In experiments on unstrained Co0.75Mn0.25 (alloy, Fm-3m), the ordered moment is 0.6 μB (for Co, average moment). At the PBEsol level, MnCo$_3$ (P6$_3$/mmc, hexagonal) (+2% isotropic strain within the (0001) plane) shows a D(E) averaged from about 0.2 eV below to about 0.2 eV above E$_F$ of 1.652 states/eV per atom, a spin polarization near the Fermi level of 46.55 %, a maximum spin magnetic moment on a single atom of 0.629 Bohr magnetons, an E(ε) − E(0) of 13.61 meV per atom and an average in-plane stress (tensile positive) of 10.33 GPa.
At the r2SCAN level, TiRu2Si (Fm-3m) (+1% uniaxial strain along [110], other dimensions held) shows an E(ε) − E(0) of 1.612 meV per atom and a uniaxial tensile stress (negative in compression) of 4.427 GPa.